Simulation summary

[PET-OMAD, Reuss's bound at 300 K, on a structure that the potential relaxed and DFT didn't] NaClO3 (space group P213): bulk modulus = 20 GPa [measured: bulk modulus = 25.6 GPa (single crystal, 298 K, from single-crystal elastic constants)]
[BLYP] B1 CaTe: bulk modulus = 34 GPa [measured: bulk modulus = 41.8 GPa (high-pressure X-ray diffraction)]
[SCAN] famatinite-type Cu3SbSe4: bulk modulus = 66 GPa
[LDA, Reuss's bound, as under hydrostatic pressure] smithsonite (ZnCO3) (space group R-3c): bulk modulus = 144 GPa [measured: bulk modulus = 124 GPa]
[RPBE] face-centered cubic Ag: bulk modulus = 74 GPa [measured: bulk modulus = 100.7 GPa (fcc)]
[optB88-vdW] fluorite CaF2: bulk modulus = 86 GPa [measured: bulk modulus = 82.74 GPa]
[revTPSS] chalcopyrite CuGaSe2 (space group I-42d): bulk modulus = 67 GPa [measured: bulk modulus = 71 GPa (chalcopyrite)]
[DFT-HSE06] orthorhombic OsB2: bulk modulus = 339 GPa [measured: bulk modulus = 343 GPa (equation of state)]
[r²SCAN+rVV10] hexagonal Be (space group P63/mmc): bulk modulus = 125 GPa [measured: bulk modulus = 115 GPa (hcp, powder, 300 K, X-ray diffraction under compression)]
[vdW-DF2] face-centered tetragonal In: bulk modulus = 20 GPa [measured: bulk modulus = 41.1 GPa (tetragonal, 298 K)]
[rev-vdW-DF2, under hydrostatic pressure] huanzalaite (MgWO4): bulk modulus = 140 GPa [measured: bulk modulus = 144 GPa (single crystal, high-pressure single-crystal diffraction of Macavei and Schulz)]
[optB86b-vdW] orthorhombic PbAlO(BO3) (space group Pnma): bulk modulus = 86 GPa
[B3LYP] SrGeO3 (space group Pm-3m): bulk modulus = 178 GPa [measured: bulk modulus = 194 GPa (powder X-ray diffraction in a diamond anvil cell)]
[r²SCAN, Reuss's bound, as under hydrostatic pressure] mullite-type BiMn2O5: bulk modulus = 140 GPa [measured: bulk modulus = 138 GPa (synchrotron powder XRD in diamond anvil cell)]
[BEEF-vdW] sodium β-alumina (NaAl11O17): bulk modulus = 151 GPa [measured: bulk modulus = 150 GPa (beta alumina, ceramic, nominal composition)]
[B3LYP] body-centered cubic Mo: bulk modulus = 265 GPa [measured: bulk modulus = 272.5 GPa (300 K)]
[AM05] chalcopyrite ZnGeP2 (space group I-42d): bulk modulus = 81 GPa [measured: bulk modulus = 79 GPa (energy-dispersive x-ray diffraction in a diamond anvil cell)]
[PBE0] zircon-type LuPO4: bulk modulus = 154 GPa [measured: bulk modulus = 169.3 GPa (Hill average of elastic constants measured by Brillouin scattering)]
[vdW-DF3-opt2] tetragonal Ca2MgSi2O7 (space group P-421m): bulk modulus = 94 GPa [measured: bulk modulus = 93.5 GPa (powder, synchrotron X-ray diffraction)]
[LAK] ScAlO3 perovskite: bulk modulus = 227 GPa [measured: bulk modulus = 218 GPa (GdFeO3-type perovskite, isothermal, from high-pressure compression)]
[DFT-PBE] cubic NbN (space group Fm-3m): bulk modulus = 310 GPa [measured: bulk modulus = 348 GPa]
[DFT-PBE] rock-salt ZrC: bulk modulus = 223 GPa [measured: bulk modulus = 206 GPa (298 K)]
[revPBE+D3] NaVSi2O6 (space group C2/c): bulk modulus = 113 GPa [measured: bulk modulus = 114.7 GPa (single crystal, single-crystal XRD in diamond-anvil cell to 11 GPa)]
[B3LYP] orthorhombic PbFeO(BO3) (space group Pnma): bulk modulus = 60 GPa